DFT results

| compound | space group | system | functional | remark | result | lab value |
|---|---|---|---|---|---|---|
| Rh<sub>2</sub>In<sub>2</sub>Sn | P-3m1, #164 | +3% isotropic strain within the (0001) plane | HSEsol | - | lowest zone-center optical phonon frequency (negative if imaginary) 98.06 cm⁻¹ | - |
| MgZn5S3Se3 | P3m1 | - | r2SCANh | - | calculated minimum direct energy gap 2.688 eV | - |
| Pb<sub>2</sub>CdS<sub>2</sub>Se | Cm, #8 | - | SevenNet-l3i5 (machine-learned potential) | - | V/N 27.4 Å3/atom | - |
| HfSn<sub>2</sub>SiO<sub>8</sub> | Cmm2, #35 | - | HSE06+BSE | - | real part of the complex refractive index at 589 nm with excitonic effects 2.007 | - |
| CoPdNi<sub>2</sub> | R3m, #160 | +1.2% isotropic strain within the (0001) plane | HSE06 | - | calculated band gap 0.00 eV | - |
| CsRbSe | F-43m | - | HSE06 | - | lowest zone-center optical phonon frequency (negative if imaginary) 65.74 cm⁻¹ | - |
| VNi<sub>6</sub>Bi | P4/mmm, #123 | -1% isotropic strain within the (001) plane | HSE06 | - | calculated band gap 0.00 eV | - |
| Ge<sub>2</sub>Pb<sub>7</sub>C | R3m, #160 | - | HSE06 | - | V/N 32.7 Å3/atom | - |
| CsGeH<sub>3</sub> | R3m, #160 | - | GGA-PBEsol | - | lowest zone-center optical phonon frequency (negative if imaginary) 55.49 cm⁻¹; average high-frequency dielectric constant 4.856; orientationally averaged refractive index in the long-wavelength limit 2.204 | - |
| TaNbCo<sub>3</sub>Ag | R3m, #160 | - | r²SCAN | without LO-TO splitting | maximum zone-center phonon frequency (no LO-TO splitting) 377 cm⁻¹ | - |
| HfAgInSn | Pmmm, #47 | - | r²SCAN | - | ρ<sub>calc</sub> 10.42 g/cm³; mean nearest-neighbor separation 3.016 Å; a 4.155 Å; b lattice parameter 4.373 Å; lattice parameter c 4.560 Å; average Hf-site bond length (12 nearest neighbors) 3.087 Å | - |
| orthorhombic GeS | Pnma | - | r2SCANh | - | calculated band gap 1.77 eV | band gap = 1.77 eV (298 K) |
| CaTi<sub>2</sub>Pt<sub>2</sub> | I4/mmm, #139 | - | PBEsol+DMFT | - | maximum PM-phase persistent d-shell moment 0.129 μB; largest equal-time local magnetic moment of any d shell 1.637 μB; quasiparticle mass enhancement factor m*/m<sub>b</sub> 1.128 | - |
| HfZrMo2 | P4/mmm | - | r²SCAN | - | ρ<sub>calc</sub> 10.47 g/cm³; mean nearest-neighbor separation 2.874 Å; a 3.316 Å; lattice parameter c 6.662 Å; average Zr-site bond length (8 nearest neighbors) 2.873 Å | - |
| ThSi2-type YSi2 | I41/amd | - | rev-vdW-DF2 | - | V/N 19.1 Å3/atom | YSi2 (P6/mmm): volume = 17.71 Å³/atom (diffraction) |
| GeSiCSn | R3m, #160 | - | TM | - | near-Fermi-level density of states (DOS, window half-width ≈ 0.2 eV) 0.048 states/eV per atom | - |